Simulation summary

PET-OMat-S (machine-learned potential) gives In₅N₄P (R3m, rhombohedral) (-2.25% uniaxial deformation along [0001]) (remark: without LO-TO splitting) a highest Γ-point phonon frequency of 544 1/cm.

r2SCAN+D3(BJ)-ATM predicts that Sr2HfSnO6 (C2/m) has a softest optical mode frequency at q = 0 (negative if unstable) of 68.02 1/cm, a mean electronic dielectric constant ε∞ of 3.928 and a long-wavelength refractive index n∞ averaged over polarisation directions of 1.982.

r2SCAN predicts that AuF₆Rb (R3̄, rhombohedral) has a lattice constant a of 7.623 angstrom, a c-axis lattice parameter of 7.559 angstrom, a density of 5.190 g/cm³ and a mean nearest-neighbor separation of 2.042 angstrom. In experiments on AuF6Rb (R-3), a = 7.638 Å (powder X-ray diffraction).

HSE06 predicts that CN₃Zr₄ (R3̄m, rhombohedral) (under 9 GPa) has a mean density of states in a window of roughly ±0.2 eV centred on EF of 0.247 states/eV per atom.